First-principles data

Ti10Ga6N (space group P-31m) by GGA-PBEsol → C33 182.3 GPa, C44 86.64 GPa, ν_VRH 0.272
Sn2Pb3S3Se2 (space group Cm), iodine-for-selenium substitution (I(Se)) (next to 6 Pb), 1 in every 6 substituted by LAK (remark: doubtful: it includes the strain energy of another functional's geometry) → substitutional energy 0.28 eV
ordered In0.2Ga0.4Al0.4P (space group I-4m2), neutral copper interstitial (Cu(i)), 30 atoms/cell by r²SCAN → largest displacement of a host atom 0.063 Å
Ti3C2O (space group C2/m), neutral vacant titanium site (Va(Ti)) (site 1 of 2), 36 atoms/cell by BEEF-vdW → near-Fermi-level density of states (DOS, window half-width ≈ 0.4 eV) 0.306 states/eV per atom
HgC4N2H4Br2 (space group C2/m), (100) face, 17.9 Å thin film by r²SCAN (remark: doubtful) → calculated band gap E_g 2.19 eV
Mg4Pd5Bi (space group P4/mmm) by r²SCAN → unit-cell edge length a 3.227 Å, unit cell dimension c 16.16 Å, density ρ 8.271 g cm⁻³, ⟨d_NN⟩ 2.756 Å, smallest interatomic separation 2.702 Å
Co4ScMgB4 (space group P4/mmm), neutral vacant scandium site (Va(Sc)), 40 atoms/cell by r²SCAN → near-Fermi-level density of states (DOS, window half-width ≈ 0.4 eV) 0.360 states/eV per atom
VLaO4 (space group I41/a), (001) face, 14.8 Å thin film by HISS → calculated band gap E_g 5.35 eV; vs measured: bulk VLaO4 (monoclinic monazite, P21/c): band gap = 3.5 eV (powder)
SrGe2As2 (space group R-3m), sheet, 3 layers by r2SCAN+rVV10 → ionisation energy 4.11 eV
ordered In0.5Ga0.5As (space group P-4m2), neutral gallium-on-indium antisite defect (Ga(In)), 32 atoms/cell by evGW@r2SCAN → calculated maximum gap around the Fermi energy 0.648 eV, calculated energy gap between occupied and unoccupied states 0.648 eV; vs measured: In0.5Ga0.5As (alloy): band gap = 0.8 eV (polycrystal, 100 K, direct, n = 5e16 to 2.5e18 cm-3, photoconductivity)
In2SnMoO8 (space group Cmmm), (010) surface, 10.4 Å film by WC → calculated direct gap E_g,dir 0.685 eV
Al4Cu2W3 (space group C2/m) by r²SCAN → W–neighbour distance averaged over the 14 closest atoms 2.800 Å
Zn3Cd2MgSe6 (space group Cm) by SOGGA11 → calculated maximum gap around the Fermi energy 1.946 eV, calculated energy gap between occupied and unoccupied states 1.946 eV
Mn2MoB4 (space group Immm), neutral boron-on-manganese antisite defect (B(Mn)), 35 atoms/cell by HSE06 → near-Fermi-level density of states (DOS, window half-width ≈ 0.4 eV) 0.226 states/eV per atom, spin polarization near the Fermi level 4.50 %, net spin magnetization integrated over the cell 24.39 Bohr magnetons, max. atomic spin moment m_s 3.081 Bohr magnetons
ScLaO3 (space group P21/m), (001) face, 12.8 Å thin film by HISS+SOC → ionisation energy 6.75 eV
Co3VZr2 (space group P63/mmc), (10-10) face, 13.0 Å thin film by HSEsol → near-Fermi-level density of states (DOS, window half-width ≈ 0.2 eV) 0.607 states/eV per atom